We ran PBE electron-phonon scattering with PBE bands corrected to HSE06, in an energy-diffusion equation on a cubic (3C) AlGaN2 film 10 microns thick with a dopant density of 1 x 10^16 cm^-3 and found that its electron drift velocity at breakdown is 0.929 10⁷ cm/s.

When AlPdBa in I41md, #109 is calculated with DFT-r2SCAN, the net magnetization is 0.00 Bohr magnetons per atom.

When AuAg2TlTe2 in C2/m, #12 is calculated with r²SCAN+rVV10, the density is 9.16 g/cm3, the formation energy with respect to competing phases is 30 meV atom⁻¹ and the E_coh is 3.05 eV per atom.

When ZrNa2Br6 in R-3, #148 is calculated with rev-vdW-DF2, the atomic volume is 30.3 A^3/atom.

When RhZrGe in Pnma, #62 is calculated with r²SCAN+rVV10, the atomic volume is 16.6 A^3/atom.

We ran DFT-r2SCAN on TaO(AsO4) in P4/n and found that its density is 6.43 g/cm3, its formation energy with respect to competing phases is 6 meV atom⁻¹ and its E_coh is 5.79 eV per atom.

We ran r²SCAN+rVV10 on a (110)-oriented RuTh surface in Pm-3m, #221 and found that its surface energy γ is 1.34 J m⁻².

When Sr2GaSbO6 in I4/m is calculated with rev-vdW-DF2, the calculated band gap is 1.48 eV. When Sr2GaSbO6 (I4/m) is measured, the band gap is 3.83 eV (B-site ordered tetragonal double perovskite, powder, 300 K, diffuse reflectance).

We ran r²SCAN+rVV10 on Y2MgTe4 in Fd-3m and found that its atomic volume is 34.7 A^3/atom.

When ScSF in I4/m is calculated with DFT-r2SCAN, the net magnetization is 0.00 Bohr magnetons per atom.

We ran DFT-r2SCAN on Ir2PaSi2 in I4/mmm, #139 and found that its net magnetization is 0.00 Bohr magnetons per atom.

We ran DFT-HSE06 on the complex of one Mg impurity and an adjacent vacancy (CN = 4 vacant site) in polar-phase HfO2 with Δμ(O) = −3 eV and found that its thermal depth of the first trapped electron is 1.93 eV, its optical ionization energy of the first trapped electron is 3.24 eV and its effective correlation energy U is 0.277 eV.